Calculated properties

At the PBE level, tetragonal LaIrSi3 [I4mm] shows a V/N of 18.3 Å³/atom. As measured, LaIrSi3 (I4mm) has a volume of 18.04 Å³/atom (diffraction).

According to r2SCAN, orthorhombic Y6OsCd2 [Immm] has a maximum on-site magnetic moment of 0.06 μ_B, a volume magnetization μ_0M of 0.03 T, a magnitude of the spin polarisation of the Fermi-level density of states of 9 % and a min(E_non-FM) − E_FM of 1 meV per magnetic atom.